DFT results

In experiments on CdAl2S4 (I-4), the band gap is 3.82 eV (single crystal, 295 K, transmittance and reflectance). HSE06@PBE gives defect chalcopyrite CdAl2S4 (I-4, #82) a calculated widest gap near the Fermi level of 3.989 eV and a calculated gap between filled and empty levels of 3.989 eV.

When bulk Al2O3 (θ, C2/m) is measured, the band gap is 7.4 eV. HSE06@PBE predicts that a (100) slab of theta-Al2O3 (C2/m, #12) (5.8 Å thick film) has a calculated band gap of 6.18 eV.

PBEsol gives SnGeSi2O8 (Immm) (remark: doubtful: two programs disagree under PBEsol) a bulk modulus of 248 GPa.

PBEsol gives the (11-20) surface of LaYO3 (P3m1) (7.6 Å film) an ionization energy of 4.23 eV.

In the lab, HfO2 (phase not stated) shows an electron affinity of 2.7 eV. PW91 predicts that a (100) slab of ferroelectric orthorhombic HfO2 (5.3 Å thick film) has an electron affinity of 3.12 eV.

LDA predicts that an isolated sheet of MoSTe (P63mc, #186) (2 layers thick) (remark: doubtful) has a work function of 3.58 eV.

PBE gives a (100) slab of RbLiS (P4/nmm, #129) (6.5 Å thick film) an electron affinity of 1.50 eV.

MACE-MPA-0 (machine-learned potential) predicts that ordered PdSi0.5Ge0.5 (Pmc21, #26) has an energy of formation of -0.49 eV/atom.

SevenNet-0 (machine-learned potential) gives In2SbI (P63mc) (remark: doubtful: it includes the strain energy of another functional's geometry) an energy of formation of -0.20 eV/atom.

PBE+D3(BJ) gives the point defect Cl_{Se} (next to 3 Mo) in TaMoS2Se2 (P3m1, #156) (1-in-8 replacement) a density of states within about 0.4 eV of the Fermi level of 0.482 states/eV per atom.

PBEsol predicts that a (001) slab of AgCl (thickness: approx. 11 Å) has a lattice constant a of 3.850 Å, a mean distance to the nearest neighbour of 2.701 Å and a height between the outermost atoms of 8.371 Å.

HSE06 gives Sr2PH (P3m1) a calculated smallest direct gap of 2.236 eV.

LDA gives a (11-20) slab of IrCo (R-3m, #166) (9.2 Å thick film) (remark: doubtful) a net moment of 0.67 μB/atom.

PBE gives Ni substituting for Ir in Al2Ir (P4/mmm) (1 in 8) a lattice constant a of 4.282 Å, a lattice constant c of 2.791 Å, a mean distance from the doped site to its 10 nearest neighbours of 2.571 Å and a change in volume per atom of -1.074 %.

PBE predicts that the point defect Hf_{Ta} in TiTaAl2 (Pmmm, #47) (1-in-8 replacement) has a density of states within about 0.4 eV of the Fermi level of 0.648 states/eV per atom.

PBE predicts that VAl3O6 (R3) has a largest spin moment on one atom of 1.826 μB.

PBEsol predicts that ordered AlP0.4As0.6 (Cm, #8) has a lattice constant a of 13.12 Å, a lattice constant b of 3.958 Å, a lattice constant c of 9.690 Å, a density of 3.198 g/cm³, a mean distance to the nearest neighbour of 2.397 Å and a β of the conventional cell of 119.5 °.

rev-vdW-DF2 gives the point defect Sb_{Se} (next to 3 W) in ordered W0.5Mo0.5Se2 (P-6m2, #187) (6.25% Sb-doped) a lattice constant a of 3.306 Å, a lattice constant c of 13.18 Å, a mean distance from the doped site to its 3 nearest neighbours of 2.781 Å and a change in volume per atom of 1.119 %.

vdW-DF-C09 gives In2AlGa5As8 (Cm) (remark: doubtful: it includes the strain energy of another functional's geometry) an energy of mixing from InGa3As4 and InAl3As4 in the Amm2 structure of 1.034 meV/atom.

LDA gives a (110) slab of LiSi2N3 (Cmc21, #36) (4.6 Å thick film) a surface energy of 1.98 J/m2.

In experiments on bulk SiO2 (hexagonal, P3121), the band gap is 8.9 eV (direct). HSE06@PBE predicts that a (0001) slab of alpha-quartz SiO2 (5.5 Å thick film) has a calculated band gap of 5.40 eV.

HSE06@PBE predicts that a (010) slab of BeZnSTe (Cm, #8) (3.9 Å thick film) has a calculated band gap of 3.95 eV.

AM05 predicts that Bi substituting for Te in HgTe (F-43m) (12.5% Bi) (remark: doubtful: the smearing may have much effect on the result) has a net spin moment of the cell of 0.014 μB and a largest spin moment on one atom of 0.002 μB.

PBEsol gives a (11-20) slab of ordered HgS0.5Se0.5 (P3m1, #156) (8.5 Å thick film) an electron affinity of 4.71 eV.